{"compound": "ZnThN₂", "space_group": "Cmc2₁", "method": "HSE06", "theoretical electronic band gap [eV]": 2.26}
{"compound": "KAgCrO₄", "space_group": "P6₃", "method": "r²SCAN+rVV10", "theoretical electronic band gap [eV]": 2.38}
{"compound": "Cs₂RbInF₆", "space_group": "Fm3̄m", "method": "HSE06", "theoretical electronic band gap [eV]": 7.56}
{"compound": "CsGaCr2O8", "space_group": "C2/m", "method": "HSE06", "theoretical electronic band gap [eV]": 3.78}
{"compound": "Pb₅Bi₂S₈", "space_group": "P3̄m1", "method": "HSE06", "theoretical electronic band gap [eV]": 0.93}
{"compound": "CsAuIBr₂", "space_group": "I4/mmm", "method": "HSE06", "theoretical electronic band gap [eV]": 0.93}
{"compound": "TiCr2", "space_group": "Fd-3m", "method": "r2SCAN", "theoretical electronic band gap [eV]": 0.00}
{"compound": "RbNi2Se3", "space_group": "R-3m", "method": "r²SCAN+rVV10", "theoretical electronic band gap [eV]": 0.51}
{"compound": "GeSi₂O₆", "space_group": "P4₂/mnm", "method": "HSE06", "theoretical electronic band gap [eV]": 5.93}
{"compound": "YTiSbO6", "space_group": "P312", "method": "HSE06", "theoretical electronic band gap [eV]": 4.72}
{"compound": "Li2SiS3", "space_group": "Imm2", "method": "HSE06", "theoretical electronic band gap [eV]": 2.61}
{"compound": "PbBiTeI₃", "space_group": "P3m1", "method": "HSE06", "theoretical electronic band gap [eV]": 1.81}
{"compound": "AsSCl", "space_group": "P2₁/c", "method": "HSE06+D3", "theoretical electronic band gap [eV]": 2.92}
{"compound": "IrTe3", "space_group": "P-31m", "method": "HSE06", "theoretical electronic band gap [eV]": 0.18}
{"compound": "Ag5AlO2", "space_group": "P-3m1", "method": "r2SCAN", "theoretical electronic band gap [eV]": 0.00}
{"compound": "SnO", "space_group": "Iba2", "measured": "SnO (P4/nmm): band gap 0.7 eV (indirect, approximate)", "method": "HSE06", "theoretical electronic band gap [eV]": 1.98}
{"compound": "CsKLiGaF₆", "space_group": "P4/nmm", "method": "HSE06", "theoretical electronic band gap [eV]": 8.57}
{"compound": "InGaS₃", "space_group": "R3m", "measured": "InGaS3 (P61): band gap 2.73 eV (imaging spectroscopic ellipsometry)", "method": "HSE06", "theoretical electronic band gap [eV]": 2.01}
{"compound": "Hf₄Sn₃B₄", "space_group": "R3m", "method": "r2SCAN", "theoretical electronic band gap [eV]": 0.00}
{"compound": "SrTiSiO₅", "space_group": "C2/c", "method": "GW (G0W0@r²SCAN)", "theoretical electronic band gap [eV]": 5.20}
{"compound": "PbSeO₃", "space_group": "R3m", "measured": "PbSeO3 (P21/m): band gap 3.17 eV", "method": "G0W0 with spin-orbit coupling", "theoretical electronic band gap [eV]": 3.83}
{"compound": "Si₂H₂S", "space_group": "Cmcm", "method": "r²SCAN+rVV10", "theoretical electronic band gap [eV]": 1.33}
{"compound": "KRa3F6", "space_group": "R-3m", "method": "rev-vdW-DF2", "theoretical electronic band gap [eV]": 0.00}
{"compound": "Ba₂HfTiN₄", "space_group": "P4mm", "method": "HSE06", "theoretical electronic band gap [eV]": 2.01}